First-principles data

## ScInN2 (R-3m), at 6 GPa
DFT (r2SCAN) results
volume: 12 Å³ per atom

## ZrTi$_3$Si$_2$Ge$_2$ (Pmmm)
PET-MAD-S 1.6 (machine-learned potential) results
volume: 16 Å³ per atom

## NbMoO$_4$ (Pmn2$_1$)
DFT (PBE) results
volume: 12 Å³ per atom

## PbZrO$_3$ (Amm2)
DFT (PBE) results
volume: 15 Å³ per atom
experiment: volume = 14.36 Å³/atom (diffraction)

## Ru$_2$Rh (Cmcm), uniaxial strain ε = -0.8% along [100]
PET-OMat-S (machine-learned potential) results
volume: 14 Å³ per atom

## ReMn$_3$Ru$_2$Si$_3$ (Amm2)
DFT (PBE) results
volume: 14 Å³ per atom

## MnFeNi$_6$ (P4/mmm)
DFT (PBEsol) results
volume: 11 Å³ per atom

## Li$_2$FeO$_3$ (Cmc2$_1$), biaxially strained by -2% in the (100) plane
DFT (PBEsol) results
remark: doubtful: the cells may differ in a second way, such as a distortion that only some of them made, so their differences needn't come from the stated change
volume: 11 Å³ per atom

## wurtzite MgTe, uniaxial strain ε = +1.6% along [0001]
MACE-MPA-0 (machine-learned potential) results
volume: 35 Å³ per atom
experiment: unstrained MgTe (P63mc): volume = 33.00 Å³/atom (diffraction)

## Na$_9$Sn$_4$ (Cmcm), biaxially strained by +2% in the (001) plane
PET-MAD-S 1.6 (machine-learned potential) results
volume: 29 Å³ per atom
experiment: unstrained Na9Sn4 (Cmcm): volume = 28.99 Å³/atom (diffraction)

## ordered Cd$_{0.5}$Hg$_{0.5}$Se (P3m1)
DFT (PBEsol) results
volume: 29 Å³ per atom

## Zn$_3$PSb (Cmme), external pressure of 16 GPa
DFT (PBEsol) results
volume: 17 Å³ per atom

## SnO (Pmn2$_1$)
DFT (LDA) results
volume: 17 Å³ per atom
experiment: SnO (P4/nmm): volume = 17.48 Å³/atom (diffraction)

## Ga5Al3N8 (Cm), Cm order with 50% unlike pairs
DFT (PBEsol) results
volume: 11 Å³ per atom

## Rb2KCoPb4 (Pmmn)
DFT (PBE) results
volume: 40 Å³ per atom

## InS (P$\bar{6}$m2), biaxially strained by +3% in the (0001) plane
PBE+D3(BJ) results
volume: 27 Å³ per atom
experiment: unstrained InS (Pnnm): volume = 23.29 Å³/atom (diffraction)

## LiNbSO (Pmm2)
DFT (PBE) results
volume: 15 Å³ per atom

## CoNi$_2$Pd (Cmmm)
EAM (force field) results
volume: 12 Å³ per atom

## Li$_4$PCl (R$\bar{3}$m)
DFT (LDA) results
volume: 17 Å³ per atom

## CaGaSnH (P3m1)
PBE+D3 results
volume: 20 Å³ per atom
experiment: volume = 20.68 Å³/atom (diffraction)

## monoclinic Zn7SeSTe5 (Cm, No. 8)
PET-MAD-S 1.6 (machine-learned potential) results
volume: 26 Å³ per atom

## MoVSn2Se8 (Pm), +0.8% biaxial strain in the (001) plane
rev-vdW-DF2 results
volume: 23 Å³ per atom

## ZnGeO$_2$ (C2/m), external pressure of 3 GPa
DFT (LDA) results
volume: 11 Å³ per atom

## TiPtSi (Pnma)
SevenNet-l3i5 (machine-learned potential) results
volume: 15 Å³ per atom

## PbHfS$_3$ (Pnma), uniaxial strain ε = -0.5% along [010]
SevenNet-l3i5 (machine-learned potential) results
volume: 25 Å³ per atom
experiment: unstrained PbHfS3 (Pnma): volume = 23.40 Å³/atom (diffraction)

## SiGe (P3m1)
DFT (PBEsol) results
volume: 21 Å³ per atom

## ZrTeO$_5$ (Amm2)
DFT (PBEsol) results
volume: 14 Å³ per atom

## TaMo5 (Cmmm), -1% biaxial strain in the (001) plane
DFT (PBE) results
volume: 16 Å³ per atom

## cuprite-type Ag$_2$O
PBEsol+SOC results
volume: 17 Å³ per atom
experiment: volume = 17.98 Å³/atom (diffraction)

## Mn$_3$Fe$_3$Ga$_2$ (C2/m)
DFT (PBEsol) results
volume: 12 Å³ per atom

## In$_2$AlN$_3$ (P$\bar{3}$m1), uniaxial strain ε = -2.4% along [11$\bar{2}$0]
DFT (PBEsol) results
volume: 11 Å³ per atom

## TaSi (Cmmm)
DFT (PBEsol) results
volume: 15 Å³ per atom